DFT results

| crystal | symmetry | case | functional | remark | result | lab value |
|---|---|---|---|---|---|---|
| cubic YAl₃ | Fm3̄m | - | rev-vdW-DF2 | - | density of states N(E) averaged over approximately EF ± 0.2 eV 0.586 states/eV per atom | - |
| TiAl3-type TaGa₃ | - | - | PBE | - | cell volume per atom 16.1 Å³/atom | volume = 16.05 Å³/atom (diffraction) |
| ScInSn | F-43m | - | PBEsol | - | formation energy per atom -0.01 eV per atom | - |
| rhombohedral ScFe₃Co₈Ga₄ | R3̄m | - | PBE | - | formation energy per atom -0.27 eV per atom | - |
| monoclinic Ge₂Sb₂SeSTe₃ | Cm | - | r2SCAN | - | distance from sulfur to the closest atom in its first coordination shell 2.514 Å; maximum first-shell S–neighbour separation r_max 2.564 Å | - |
| B₂PN | - | ultrathin sheet, biaxial strain ε∥ = -1.5% | MACE-MPA-0 (machine-learned potential) | doubtful: it relaxed to a cell whose proportions differ from the given one's by over 8%; without LO-TO splitting | highest-frequency Γ mode without LO–TO splitting 991 cm^-1 | - |
| tetragonal SnZnSe₂ | P4mm | 2 GPa | r2SCAN+D3(BJ)-ATM | - | cell volume per atom 24.7 Å³/atom | - |
| orthorhombic Li₂PdO₂ | Immm | (100)-plane biaxial strain: +1% | PET-OMat-S (machine-learned potential) | - | cell volume per atom 10.8 Å³/atom | unstrained Li2PdO2 (Immm): volume = 10.41 Å³/atom (diffraction) |
| monoclinic ordered Ge₁.₂₅Si₀.₇₅C | Pm | - | PET-OMat-S (machine-learned potential) | - | formation energy per atom 0.43 eV per atom | - |
| ZrPtS2Se2 | P-3m1 | - | PBE+D3(BJ) | - | density of states N(E) averaged over approximately EF ± 0.2 eV 0.122 states/eV per atom | - |
| trigonal GeSi₅ | P3m1 | (0001)-plane biaxial strain: +2.25%, cell clamped out of plane | PBEsol | - | average nearest-neighbour interatomic distance 2.383 Å; distance from germanium to the closest atom in its first coordination shell 2.420 Å; maximum first-shell Ge–neighbour separation r_max 2.421 Å | - |
| In4CdAs4S | R3m | on the lattice of Y4CdAs4S | PBE | - | average nearest-neighbour interatomic distance 2.731 Å; ⟨d⟩ from the In site to its 4 NNs 2.764 Å | - |
| L21 Co₂FeAl | - | under uniaxial strain of +1.5% in the [001] direction, other dimensions fixed | WC | - | average vF 6.164 10⁵ m/s; maximum spin magnetic moment on a single atom 2.770 μ_B | CoFe0.5Al0.5 (Pm-3m): ordered moment = 2.68 μB (film, 10 nm, for Fe, 300 K, XMCD sum rules) |
| tetragonal ZnCr₂O₄ | I4₁/amd | (001)-plane biaxial strain: +2.25%, cell clamped out of plane | LDA | - | me* 0.85 m_0 | - |
| tetragonal Ba₄PbSn₅O₁₅ | P4/mmm | shear strain of +4.5% between the [100] and [001] directions | r2SCAN | - | average nearest-neighbour interatomic distance 2.217 Å; distance from barium to the closest atom in its first coordination shell 2.859 Å; maximum first-shell Ba–neighbour separation r_max 2.990 Å | - |
| trigonal In₅GaP₆ | P3m1 | - | GFN1-xTB (tight binding) | - | cell volume per atom 25.8 Å³/atom | - |
| trigonal In₅BN₆ | P3m1 | - | r2SCAN | - | D_calc 6.534 g cm⁻³; average nearest-neighbour interatomic distance 2.012 Å; a 3.436 Å; lattice parameter c 16.63 Å; ⟨d⟩ from the In site to its 4 NNs 2.137 Å | - |
| RbNaPb2Cl6 | P4/mmm | - | LDA | - | cell volume per atom 33.2 Å³/atom | - |
| orthorhombic ordered PbS₀.₂₅Se₀.₇₅ | Imma | - | r2SCAN | doubtful: the cells may differ in a second way, such as a distortion that only some of them made, so their differences needn't come from the stated change | theoretical energy gap 0.64 eV | - |
| orthorhombic ordered Zr₀.₇₅Ti₀.₂₅O₂ | Amm2 | uniaxially strained by -1% along [100] | PBE | - | theoretical lowest direct bandgap 2.824 eV | - |
| orthorhombic ordered Mg₀.₅Zn₀.₅O | Pmc2₁ | uniaxially strained by -2% along [100] | rigid-ion Morse (force field) | - | cell volume per atom 11.8 Å³/atom | - |
| rutile-type SiO₂ | - | - | PBE+D3(BJ) | - | formation energy per atom -2.65 eV per atom | formation enthalpy = -874.4 kJ/mol, or -3.0207 eV/atom (stishovite, 298 K) |
| monoclinic ordered MoSe₀.₇₅Te₁.₂₅ | Pm | - | LDA | doubtful: the average over energy may be far from the value at the Fermi level itself, and can even change the other way | density of states N(E) averaged over approximately EF ± 0.4 eV 0.344 states/eV per atom | - |
| rhombohedral ZnAlPS | R3m | - | PBEsol | - | theoretical energy gap 1.97 eV | - |